Computed values

| crystal | space group | system | theory | remark | result | experiment |
|---|---|---|---|---|---|---|
| AgCu2I4 | P-42m | Cd substituting for Cu, 1 in 8 | HSE06 | doubtful: it includes the strain energy of another functional's geometry | energy of substitution -1.70 eV | - |
| CdIrAl2 | Cmcm | - | SOGGA | - | density of states within about 0.4 eV of the Fermi energy 0.328 states/eV per atom | - |
| Zn3In2Se6 | R3 | Sb_Se defect (site 1 of 4), 1-in-18 replacement | HSE06 | - | computed largest energy gap near the Fermi level 1.225 eV; computed highest occupied to lowest unoccupied eigenvalue gap 0.000 eV | - |
| Cs2ScCl5 | P4/mmm | I substituting for Cl (6-fold site), 1 in 20 | HSE06 | - | computed largest energy gap near the Fermi level 4.793 eV; computed highest occupied to lowest unoccupied eigenvalue gap 4.793 eV | - |
| Ti2SnO6 | P-31m | (10-10) surface, slab thickness = 13.0 Å | HSE06 | - | computed electronic band gap 3.30 eV | - |
| Mg5YPt | Cmcm | Ni_Pt defect, 1-in-6 replacement | HSE06 | - | density of states within about 0.4 eV of the Fermi energy 0.402 states/eV per atom | - |
| Hf2Mn3Fe | R-3m | - | r2SCAN | doubtful: the average over energy may be far from the value at the Fermi level itself, and can even change the other way | density of states within about 0.4 eV of the Fermi energy 0.842 states/eV per atom | - |
| silica | P2_12_12_1 | - | r2SCAN | - | lattice constant a 6.926 Å; lattice constant b 7.049 Å; unit cell dimension c 7.049 Å | a = 7.09, b = 7.22, c = 7.3 Å (diffraction, on the paper's own axes) |
| Ir8Ni3 | C2/m | (100) surface, 8.1 Å film | PBEsol | - | specific surface energy 3.36 J/m2 | - |
| BaMnP | P4/nmm | - | r2SCAN | - | density of states within about 0.4 eV of the Fermi energy 0.604 states/eV per atom; spin polarization near the Fermi level -27.90 %; maximum local spin moment 2.037 Bohr magnetons | - |
| In3NSb2 | I-4m2 | - | r2SCAN | - | lattice constant a 4.268 Å; unit cell dimension c 17.99 Å | - |
| Ca2AgInSe4 | I-42m | - | N12 | - | harmonic average of the effective mass of holes over crystal directions 3.924 mₑ; modulus of rigidity (Hill average) 5.03 GPa; E_Hill 14.45 GPa; C11 42.52 GPa; C12 38.14 GPa; C13 35.03 GPa | - |
| TiVO4 | Pmma | (100) surface, slab thickness = 5.7 Å | HISS | - | magnetization M 0.17 μB/atom | - |
| In3GaSeS3 | Pm | V_In⁰ defect (next to 1 In, 2 S and 1 Se), 32-atom cell, chemical potentials of the pure elements | PBEsol | doubtful: it relaxed to a cell whose proportions differ from the given one's by over 8% | ΔE_f 3.44 eV | - |
| KSnFI2 | P2_1/m | isolated sheet, 2 ML | HSE06+D3 | - | computed electronic band gap 3.40 eV | - |
| Ag2Cu2Cd2SnGeSe8 | C2 | - | MACE-MPA-0 (machine-learned potential) | - | transverse elastic wave velocity in the polycrystal 1.597 km/s; elastic Debye temperature θ_D 179.8 K | - |
| CoNi2 | Immm | (001) surface, 7.3 Å film | PBEsol | - | magnetization M 1.02 μB/atom | - |
| NbNiSi | Pnma | - | HSE06 | - | atomic volume 13.3 Å³/atom | - |
| Hf3Se2Te4 | P3m1 | Te_Se⁰ defect (site 2 of 2), simulation box of 36 atoms | r2SCAN+D3(BJ) | doubtful | density of states within about 0.4 eV of the Fermi energy 0.153 states/eV per atom | - |
| Rh2Al5 | P6_3/mmc | Mg_Rh defect (12-fold site), 1-in-8 replacement | r2SCAN | - | lattice constant a 7.930 Å; unit cell dimension c 7.901 Å; average distance from the impurity site to the 12 nearest atoms 2.766 Å; relative variation of the volume per atom 2.043 % | - |
| YCuPbS3 | Pnma | Sn substituting for Pb, 1 in 8 | r2SCAN | - | energy of substitution 0.68 eV | - |
| minium (lead(II,IV) oxide) | - | Nb_Pb defect (6-fold site), 1-in-12 replacement | LDA | doubtful | total magnetization of the cell 0.398 Bohr magnetons; maximum local spin moment 0.090 Bohr magnetons | - |
| TiMoSe3Te | P3m1 | - | r2SCAN | - | density of states within about 0.4 eV of the Fermi energy 0.362 states/eV per atom | - |
| PdCu2 | I4/mmm | (001) surface, slab thickness = 4.5 Å | TM | doubtful | work function φ 4.55 eV | - |
| FeAuZn | P4/nmm | Al_Fe defect, 1-in-8 replacement | r2SCAN | - | lattice constant a 3.033 Å; unit cell dimension c 9.446 Å; average distance from the impurity site to the 9 nearest atoms 2.632 Å; relative variation of the volume per atom 0.472 % | - |
| elpasolite Rb2NaNiF6 | - | - | PBEsol+DMFT | - | largest lasting magnetic moment of any d shell in the paramagnetic regime 2.815 Bohr magnetons; largest instantaneous d-shell moment m_inst 2.844 Bohr magnetons | - |
| Ti6CSb2 | Fm-3m | - | LDA | - | density of states within about 0.2 eV of the Fermi energy 1.040 states/eV per atom | - |
| LaCoAs2 | P4/nmm | (101) surface, slab thickness = 10.9 Å | PBEsol | - | density of states within about 0.2 eV of the Fermi energy 0.600 states/eV per atom; maximum local spin moment 0.000 Bohr magnetons | - |
| germanium nitride | - | thin film exposing the (0001) face, roughly 8 angstroms thick | MS2 | - | electron affinity 5.13 eV | - |
| NbMo3C2N2 | P-6m2 | C_N⁰ defect, simulation box of 32 atoms | HSE06 | - | density of states within about 0.4 eV of the Fermi energy 0.195 states/eV per atom | - |
| Zr3TiRh4 | P4/mmm | (110) surface, slab thickness = 11.0 Å | TM | - | work function φ 4.03 eV | - |
| ScCrS3 | R-3 | V_Sc⁰ defect, simulation box of 30 atoms | mBEEF | - | total magnetization of the cell 15 Bohr magnetons; maximum local spin moment 3.040 Bohr magnetons | - |